DFT results

We ran HSE on Al1 B2 Ga1 O6 in #148 and found that its mean atomic volume is 8.2 A^3/atom.
We ran r²SCAN on orthorhombic perovskite strontium plumbate and found that its mean atomic volume is 14.8 A^3/atom. In experiments on it, the volume is 14.54 Å³/atom (diffraction).
When silver bifluoride in #127 is calculated with r²SCAN, the mean atomic volume is 11.1 A^3/atom.
We ran r²SCAN on Cu2 Ra1 S4 Th1 in #4 and found that its mean atomic volume is 23.4 A^3/atom.
When orthorhombic perovskite neodymium indate is calculated with HSE, the mean atomic volume is 13.6 A^3/atom.
When Y6ZnS4 in Cmcm is calculated with r²SCAN, the mean atomic volume is 23.0 A^3/atom.
We ran optB86b-vdW on Br1 Mg1 Na2 Sb1 in #164 and found that its mean atomic volume is 28.3 A^3/atom.
When Fe4 Ge13 Sm3 in #131 is calculated with r²SCAN, the mean atomic volume is 17.4 A^3/atom.
We ran r²SCAN on Co13 Mn8 Sb8 in #160 and found that its mean atomic volume is 14.1 A^3/atom.
We ran HSEsol on Zn2OS in Pna21 and found that its mean atomic volume is 15.0 A^3/atom.
When Hf5Ti2N8 in Cmmm is calculated with r²SCAN, the mean atomic volume is 11.7 A^3/atom.
When H2 In1 Ru1 Th1 in #194 is calculated with GGA-PBEsol, the mean atomic volume is 14.6 A^3/atom.
We ran r2SCAN+U on Co1 O3 Th1 in #62 and found that its mean atomic volume is 12.4 A^3/atom.
We ran revTPSS on Ga1 Ge1 Ni3 Si4 in #156 and found that its mean atomic volume is 13.5 A^3/atom.
We ran r²SCAN on potassium lead chloride in #14 and found that its mean atomic volume is 27.8 A^3/atom. As measured, KPb2Cl5 (P21/c) has a volume of 27.44 Å³/atom (diffraction).
We ran r²SCAN on Au1 Rh4 Sb12 in #204 and found that its mean atomic volume is 23.9 A^3/atom.